Calculations on Cd2Al4Se5S3 (Cm) with LDA yield an energy of formation of -0.89 eV/atom.
With PBE, we obtain for Sc5InN6 (C2/m) a hole mass (harmonic mean over directions) of 0.511 m_e.
With PBE+D3(BJ), we obtain for HgZnS2O8 (Pm) (remark: doubtful: it includes the strain energy of another functional's geometry) an energy of formation of -1.26 eV/atom.
Calculations on the (10-10) surface of wurtzite ZnO (P63mc) (5.6 Å film) with LDA yield a surface energy of 1.34 J/m2.
Calculations on Ta substituting for vanadium in Zr3VC4 (Pm-3m) (sublattice concentration 1/4) with PBEsol yield a density of states within about 0.4 eV of the Fermi level of 0.345 states/eV per atom.
With PBE, we obtain for Zn3SSe2(10-10) (P6_3mc) (6.9-Å-thick slab) a surface energy of 0.29 J/m2.
With HSE06@PBE, we obtain for InGaN2 (P3m1) ((0001) biaxial strain ε_∥ = -1%, ordered-cell indexing) a calculated widest gap near the Fermi level of 1.181 eV and a calculated gap between filled and empty levels of 1.181 eV. Experimentally, In0.5Ga0.5N (alloy, wurtzite, P63mc) has a band gap of 1.75 eV (film, 295 K, optical absorption).
Calculations on Hf2ZrMoPb2(001) (Immm) (15.1-Å-thick slab) with PBE yield a work function of 4.15 eV.
Calculations on a sheet of AlP with revTPSS yield an ionization energy of 5.41 eV.
With PBE, we obtain for the (111) surface of In (Im-3m) (20.4 Å film) (remark: doubtful) a density of states within about 0.2 eV of the Fermi level of 0.442 states/eV per atom.
With PBE, we obtain for hcp platinum(10-10) (7.2-Å-thick slab) a work function of 5.69 eV. Experimentally, Pt (fcc (A1), Fm-3m) has a work function of 5.3 eV (thermionic).
With PBEsol, we obtain for a neutral O vacancy defect (4-fold site) in Sr2ZrRuO6 (I4/m) (30 atoms per supercell) a mean outward shift of the defect site's first shell of neighbours of 0.013 Å and a largest shift of a host atom of 0.203 Å.
With r²SCAN+D4, we obtain for a two-dimensional (2D) nanosheet of Cd3Br4Cl2 (P-1) (1 ML) (remark: doubtful: it includes the strain energy of another functional's geometry) an energy of formation of -1.24 eV/atom.
With AM05, we obtain for alpha-tungsten disilicide(110) (11.3-Å-thick slab) a work function of 4.29 eV. Experimentally, WSi2 (I4/mmm) has a work function of 4.7 eV (300 K).
With PBE+D3(BJ), we obtain for NbWS2Se2 (P3m1) a lattice constant a of 3.286 Å and a lattice constant c of 12.31 Å.
Calculations on a neutral Hf vacancy defect in monoclinic hafnium oxide (P2_1/c) (in the oxygen-rich limit, using a cell of 24 atoms) with r2SCAN (remark: doubtful: it includes the strain energy of another functional's geometry) yield a defect formation energy of 5.74 eV.
Calculations on a two-dimensional (2D) nanosheet of orthorhombic germanium selenide (layer count 2) with HSE06@PBE yield a calculated smallest direct gap of 1.460 eV. As measured, GeSe (Pnma) has a smallest direct gap of 1.52 eV (nanostructure, 4 layers, diffuse reflectance).
Calculations on Nb substituting for vanadium (site 7 of 7) in TiV7Al4C4 (Pm) (doped with 7.14% niobium) with r2SCAN yield a density of states within about 0.4 eV of the Fermi level of 0.503 states/eV per atom.
With rev-vdW-DF2, we obtain for PAsO4 (Pnma) a hole mass (harmonic mean over directions) of 4.143 m_e.
With PW91, we obtain for the (001) surface of iron pyrite (FeS2) (8.0-Å-thick slab) (remark: doubtful) an ionization energy of 4.95 eV.
With PBEsol, we obtain for the (10-10) surface of hcp Tc (P63/mmc) (11.8 Å film) a surface energy of 2.87 J/m2.
Calculations on Co2GeSi(100) (P2_1) (9.1-Å-thick slab) with PET-MAD-S 1.6 (machine-learned potential) yield a surface energy of 1.53 J/m2.
With LDA, we obtain for Zr substituting for Hf in Hf2AuAl3 (R-3m) (doped with 25% zirconium) a lattice constant a of 5.248 Å, a lattice constant c of 12.62 Å, a mean distance from the doped site to its 16 nearest neighbours of 3.095 Å and a change in volume per atom of 0.491 %.
With PBEsol, we obtain for Ta4NbMoC6 (Cm) an energy of formation of -0.55 eV/atom.